DFT results

layered perovskite Sr<sub>2</sub>Nb<sub>2</sub>O<sub>7</sub> (Cmc2<sub>1</sub>, orthorhombic) by hybrid DFT (HSE06) => V/N 13.9 Å3/atom; vs experimental value: volume = 13.58 Å³/atom (diffraction)